| Formula | Symmetry | System | Functional | Remark | Result | lab value |
|---|---|---|---|---|---|---|
| NiSbTe₄ | P2/m, #10 | neutral Ni monovacancy, 24-atom cell, μi = μi(pure element) | DFT-PBE | - | E_f 1.08 eV | - |
| Ti₃Sr₂BaO₉ | P3̄m1, #164 | neutral Ti monovacancy (site 1 of 2), 30-atom supercell | DFT-r2SCAN | - | total magnetization of the cell 4 μB; highest spin moment of any atom 0.891 μB | - |
| GaB6As | C2 | neutral B vacancy (site 3 of 12), 32-atom cell | DFT-r2SCAN | - | average DOS within approximately ±0.4 eV of the Fermi level 0.105 states/eV per atom | - |
| CoPtSi2 | Pmc21 | (010) surface, 11.8 Å film | DFT-PBEsol | - | specific surface energy 2.35 J/m2 | - |
| Si₄GeC₃ | P4̄3m, #215 | As-on-Ge substitution, substituted fraction x = 1/4 | DFT-PBEsol | - | average DOS within approximately ±0.4 eV of the Fermi level 0.053 states/eV per atom | - |
| orthorhombic ZnSiN₂ | - | - | PET-MAD-S 1.6 (machine-learned potential) | - | ΔEf -1.00 eV/atom | - |
| GeSiO₄ | P2₁/c, #14 | - | DFT-PBEsol | doubtful: it includes the strain energy of another functional's geometry | ΔEf -2.16 eV/atom | - |
| Al₄P₃As | P4̄m2, #115 | neutral As monovacancy, +1.5% biaxial (001) strain, 32-atom supercell, elemental reference states | DFT (LDA) | doubtful: it includes the strain energy of another functional's geometry | E_f 4.36 eV | - |
| hcp Au | P6₃/mmc, #194 | substitutional Cd, substituted fraction x = 1/36 | DFT-PBE | - | unit-cell edge length a 2.908 angstrom; lattice constant c 4.929 angstrom; average bond length at the dopant site (12 nearest neighbors) 2.951 angstrom; atomic volume change ΔΩ/Ω0 0.367 % | - |
| Ti₅Zr₂HfN₄ | Amm2, #38 | - | DFT (LDA) | - | average DOS within approximately ±0.4 eV of the Fermi level 0.528 states/eV per atom | - |
| PbSi₂ | P3m1, #156 | (112̄0) surface, 4.2 Å thick film | DFT-PBE | - | ionization energy 4.89 eV | - |
| LaFe4Sb12 | Im-3 | - | DFT-PBEsol | - | highest spin moment of any atom 0.242 μB | - |
| Ni2TlS2 | I4/mmm | - | PET-MAD-S 1.6 (machine-learned potential) | - | volume per atom 18.2 Å^3/atom | volume = 18.36 Å³/atom (diffraction) |
| SnSi₂Ge₃ | I4̄m2, #119 | (100) surface, H-terminated 4.1 Å slab | HSEsol | - | ionization energy 5.18 eV | - |
| GaAl₃N₄ | Pm, #6 | - | DFT-PBE | - | Hill shear modulus 116.7 GPa; Young's modulus E in the Hill approximation 290.2 GPa; polycrystalline Poisson's ratio ν (Hill average) 0.244; empirical-model Hv 17.61 GPa; vL (polycrystal) 9.361 km s⁻¹; polycrystalline transverse sound velocity 5.447 km s⁻¹ | - |
| Cs₂FI | P4/mbm, #127 | - | PET-MAD-S 1.6 (machine-learned potential) | - | incompressibility 12 GPa | - |
| EuB₆ | Pm3̄m, #221 | - | r2SCAN+rVV10 | - | magnetic moment 0.98 Bohr magnetons per atom | saturation moment per atom = 1 μB (cubic hexaboride) |
| cubic Ag₂O | Pn3̄m, #224 | (111) surface, 8.2 Å thick film | WC | - | electron affinity 4.52 eV | - |
| orthorhombic Sb₂Se₃ | Pnma, #62 | nanosheet, number of layers: 2 | DFT (LDA) | - | electron affinity 4.38 eV | Sb2Se3 (Pnma): electron affinity = 4.15 eV |
| Al₂CuAu | P2₁/m, #11 | (001) surface, 18.9 Å thick film | DFT (LDA) | doubtful: it includes the strain energy of another functional's geometry | specific surface energy 1.95 J/m2 | - |
| Zn₂SSe | P3m1, #156 | biaxially strained by +1% in the (0001) plane | PBE+D3(BJ) | - | computed largest eigenvalue gap in the neighborhood of the Fermi level 1.379 eV; computed energy of the lowest unoccupied state relative to the highest occupied state 1.379 eV | - |
| MoWS₂Se₂ | P6̄m2, #187 | Sc-on-Mo substitution, substituted fraction x = 1/4 | PBEsol0 | doubtful: the moment doesn't fit the electron count, so bands are partly filled on this k-mesh | computed energy of the lowest unoccupied state relative to the highest occupied state 0.000 eV; total magnetization of the cell 2.5 μB; highest spin moment of any atom 0.546 μB | - |
| wurtzite CdTe | P6₃mc, #186 | (101̄0) surface, 11.9 Å thick film | HSE03 | - | computed band-gap energy 1.88 eV | CdTe (P63mc): band gap = 1.47 eV (film, UV-Vis absorption) |
| Zn₃MgO₄ | Pm, #6 | - | SevenNet-0 (machine-learned potential) | - | volume per atom 12.4 Å^3/atom | - |
| Cs₄PF | Pmn2₁, #31 | (100) surface, 5.7 Å thick film | WC | - | ionization energy 0.48 eV | - |
| CrPAs | C2/m, #12 | - | SevenNet-0 (machine-learned potential) | doubtful: it relaxed to a cell whose proportions differ from the given one's by over 8% | ΔEf -0.38 eV/atom | - |
| Ga₂Al₂Te₂SeS | - | nanosheet | MACE-MPA-0 (machine-learned potential) | - | ΔE_mix vs. isostructural 2D Ga₄Te₂SeS and 2D Al₄Te₂SeS -16.06 meV/atom | - |
| PbF₄ | I4/mmm, #139 | - | DFT (LDA) | - | electron effective mass m* 0.65 m0 | - |
| In4PAs2Sb | Pmm2 | - | revTPSS | - | ΔEf -0.12 eV/atom | - |
| Al₂Ga₃In₃As₈ | P3m1, #156 | Si-on-Ga substitution (site 2 of 3), substituted fraction x = 1/9 | DFT-PBE | doubtful | total magnetization of the cell 0.103 μB; highest spin moment of any atom 0.013 μB | - |
| Ga₃PAsSb | P3m1, #156 | Sn-on-Ga substitution (next to 1 P and 3 Sb), x_Sn = 16.7% | DFT-PBEsol | - | unit-cell edge length a 4.077 angstrom; lattice constant c 10.32 angstrom; average bond length at the dopant site (4 nearest neighbors) 2.747 angstrom; atomic volume change ΔΩ/Ω0 4.598 % | - |
| MgZnO2 | R-3m | (10-10) surface, 3.5 Å film | DFT-PBEsol | - | specific surface energy 1.58 J/m2 | - |